{"compound": "ZnAl2SnN4", "space_group": "Pm", "method": "PET-OMAD-S (machine-learned potential)", "lowest optical phonon frequency at Γ (imaginary shown as negative) [1/cm]": 106.8}
{"compound": "C14H18Br2At2N2", "space_group": "P-1, triclinic", "method": "HSE06", "remark": "doubtful", "hole conductivity effective mass (directional harmonic mean) [m_e]": 3.442}
{"compound": "LaFeO3", "space_group": "P4/mbm", "measured": "LaFeO3 (orthorhombic perovskite, Pnma): saturation moment per atom = 0.0088 μB (single crystal, in a saturating field, weak ferromagnetic moment of canted antiferromagnet, bulk)", "method": "PBEsol", "net magnetization [μB/atom]": 0.6}
{"compound": "D019 Mn3Sn", "method": "r2SCAN+rVV10", "ΔE_f [eV per atom]": -0.1}
{"compound": "LaAlSe2", "space_group": "Cm, monoclinic", "system": "external pressure of 3 GPa", "method": "PBEsol", "cell volume per atom [Å³/atom]": 23}
{"compound": "C5H4N2O3Te2", "space_group": "P-1", "method": "vdW-DF3-opt1", "conduction-band effective mass [m_e]": 1.95}
{"compound": "FePtPdNi", "space_group": "I-4m2, tetragonal", "method": "SevenNet-l3i5 (machine-learned potential)", "lowest optical phonon frequency at Γ (imaginary shown as negative) [1/cm]": 83.74}
{"compound": "Ba2TiTaO6", "space_group": "Fm-3m, cubic", "system": "external pressure of 1.5 GPa", "method": "r2SCAN-L", "cell volume per atom [Å³/atom]": 13}
{"compound": "La2Au6Zn", "space_group": "P-3m1, trigonal", "method": "PBEsol", "remark": "without LO-TO splitting", "ω_max(Γ) [1/cm]": 197}
{"compound": "Ba2IrO4", "space_group": "I4/mmm, tetragonal", "system": "-1% biaxial strain parallel to (001)", "method": "HSE06", "cell volume per atom [Å³/atom]": 15}
{"compound": "wolframite-type NiMoO4", "space_group": "P2/c, monoclinic", "system": "moments aligned ↑↑↓", "measured": "NiMoO4 (C2/m): ordered moment = 1.62 μB (for Ni, 1.5 K, neutron powder diffraction)", "method": "PBEsol+U", "largest on-site spin moment [Bohr magnetons]": 1.707}
{"compound": "C4H12F4O2Se2Sn2", "space_group": "P-1", "system": "at 4 GPa", "method": "rVV10", "remark": "without LO-TO splitting", "ω_max(Γ) [1/cm]": 3128}
{"compound": "TiAlO3", "space_group": "R-3, rhombohedral", "method": "r2SCAN", "mean density of states in a window of roughly ±0.2 eV centred on E_F [states/eV per atom]": 0.387, "electron spin polarization in an energy window around E_F [%]": 100, "largest on-site spin moment [Bohr magnetons]": 0.857}
{"compound": "BaSrZr2O6", "space_group": "Imm2, orthorhombic", "method": "PBEsol", "cell volume per atom [Å³/atom]": 14}
{"compound": "MgAu2SnS4", "space_group": "I-42m, tetragonal", "method": "WC", "ΔE_f [eV per atom]": -0.4}
{"compound": "Y3ScO6", "space_group": "R3, rhombohedral", "method": "HSE06", "calculated direct gap E_g,dir [eV]": 6.317}